Calculated properties

According to r²SCAN, BaRu<sub>2</sub>SbP (space group I4mm) (on the lattice of BaRu2AsP) has a mean distance to the nearest neighbour of 2.558 Å and a mean distance from the Sb site to its 4 nearest neighbours of 2.557 Å.
According to MS-B86bl, hematite (iron(III) oxide) (+3.38% shear strain between [11-20] and [0001]) has a density of states within about 0.2 eV of the Fermi level of 0.279 states/eV per atom, a spin polarisation near the Fermi level of -27.71 % and a largest spin moment on one atom of 4.166 μB. In experiments on unstrained Fe2O3 (R-3c), the ordered moment is 4.22 μB (for Fe).
At the GGA-PBEsol level, BaLaPt4 (space group F-43m) shows a calculated band gap of 0.00 eV.
According to PET-OMat-S (machine-learned potential), TaSi<sub>7</sub>C<sub>8</sub> (space group P3m1) has a bulk modulus of 204 GPa.
At the PET-OMAD-S (machine-learned potential) level, Nb<sub>4</sub>Ga<sub>3</sub> (space group P6/mmm) shows a volume of 16.1 Å³ per atom.
At the PBEsol+SOC level, YbFe2Ge2 (space group I4/mmm) (spins ferromagnetic) (remark: 4f moments left out) shows a density of states within about 0.4 eV of the Fermi level of 0.875 states/eV per atom, a largest spin moment on one atom of 1.835 μB and a largest orbital moment on one atom, in size of 0.059 μB.
According to r²SCAN, Pb2CdSnTe4 (space group Cccm) has a formation energy of -0.41 eV per atom.
According to GGA-PBEsol, Ga<sub>4</sub>As<sub>3</sub>Bi (space group P-43m) has a bulk modulus of 60 GPa.
According to r²SCAN, Pd8Pb2Bi (space group C2/m) has a volume of 17.6 Å³ per atom.
At the OFR2 level, Li<sub>5</sub>PTe (space group P4/mmm) shows a volume of 16.8 Å³ per atom.
According to optPBE-vdW, ZrSnTe4 (space group Imm2) has a volume of 31.9 Å³ per atom.
At the GFN1-xTB (tight binding) level, TiMo<sub>2</sub>S<sub>8</sub> (space group C2/m) shows a volume of 19.8 Å³ per atom.
At the r²SCAN level, FeSc<sub>2</sub>Si<sub>2</sub> (space group Immm) shows a volume of 15.9 Å³ per atom.
At the r²SCAN level, CuCo<sub>3</sub>Al<sub>2</sub> (space group P4/mmm) (remark: doubtful: it relaxed to a cell whose proportions differ from the given one's by over 8%) shows a lowest optical phonon at the zone centre (negative if imaginary) of 140.5 cm⁻¹.
According to GGA-PBEsol, PbAg<sub>2</sub>SnS<sub>4</sub> (space group Imma) has a density of states within about 0.4 eV of the Fermi level of 0.280 states/eV per atom and an energy relative to the I222 (form 1) structure of 0.960 meV/atom.
At the GGA-PBEsol level, MnRu<sub>4</sub>CuGa<sub>2</sub> (space group P4/mmm) shows a volume of 12.9 Å³ per atom.
According to HSE06, MgCd<sub>3</sub>SSe<sub>3</sub> (space group P3m1) (-3% biaxial strain in the (0001) plane) has a calculated smallest direct gap of 1.909 eV, an energy relative to the unstrained cell of 14.51 meV/atom and a mean in-plane stress, positive in tension of -2.794 GPa.
According to PET-OMat-S (machine-learned potential), Ti<sub>6</sub>NiBi<sub>2</sub> (space group P-62m) has a formation energy of -0.19 eV per atom.
According to r²SCAN+rVV10, Pd<sub>2</sub>AuIn (space group P4/mmm) has a volume of 16.4 Å³ per atom.
According to r²SCAN, MoReIrGe (space group F-43m) has a bulk modulus of 274 GPa.
According to GGA-PBEsol, CrSO<sub>4</sub> (space group C2/c) has a mean distance from the Cr site to its 4 nearest neighbours of 1.991 Å.
According to SevenNet-l3i5 (machine-learned potential), ScInAlN3 (space group P3m1) (-1.2% uniaxial strain along [0001]) has a volume of 13.6 Å³ per atom.
According to PET-OMAD-S (machine-learned potential), Sc5Sb4Se (space group I4/m) (+0.75% uniaxial strain along [100]) has an energy relative to the unstrained cell of 0.465 meV/atom and a uniaxial stress, positive in tension of 0.853 GPa.
According to r²SCAN, Y<sub>2</sub>Ni<sub>4</sub>AlGe<sub>3</sub> (space group P-4m2) has a density of states within about 0.2 eV of the Fermi level of 0.582 states/eV per atom.
According to PBEsol+SOC, Ba<sub>2</sub>Zn<sub>7</sub>Al (space group P-4m2) has a calculated band gap of 0.00 eV.
According to GGA-PBEsol, LuCu<sub>6</sub>O<sub>8</sub> (space group Fm-3m) has a density of states within about 0.4 eV of the Fermi level of 0.450 states/eV per atom, a shear modulus (Hill average) of 39.83 GPa, a Young's modulus (Hill average) of 109.5 GPa, an elastic constant C11 of 195.3 GPa, an elastic constant C12 of 121.8 GPa and an elastic constant C44 of 42.04 GPa.
At the GGA-PBEsol level, NaBi<sub>2</sub>TaO<sub>6</sub> (space group R3) (R3 order with 50% unlike pairs) shows a mean electron effective mass of 1.24 electron masses.
According to HSE06, Pt<sub>3</sub>Ni<sub>5</sub>Ge<sub>3</sub>Si<sub>5</sub> (space group Cm) (at 9 GPa) has a calculated band gap of 0.00 eV.
According to HSE03, AlInSi<sub>2</sub>O<sub>6</sub> (space group P312) has a calculated smallest direct gap of 1.791 eV and a hole mass (harmonic mean over directions) of 5.158 m_e.
At the SevenNet-l3i5 (machine-learned potential) level, Mn<sub>2</sub>PdIn (space group F-43m) shows a lowest optical phonon at the zone centre (negative if imaginary) of 140.4 cm⁻¹.
According to HSE06, Ta<sub>6</sub>V<sub>2</sub>Pd (space group Immm) (+1.5% uniaxial strain along [010]) has a volume of 16.7 Å³ per atom.
At the HSE06+D3(BJ) level, sulfur (S) (space group Pnnm) (at 1.5 GPa) shows a calculated band gap of 2.93 eV. Experimentally, S (Fddd) at ambient pressure has a band gap of 2.6 eV (300 K).